Benchmark for LaNiIn (P-62m)

Lattice constant c
- calculated, r²SCAN: 4.092 Å
- lab: 4.035 Å (Fe2P type)
- lab: 4.05 Å

Lattice constant a
- calculated, r²SCAN: 7.515 Å
- lab: 7.613 Å (Fe2P type)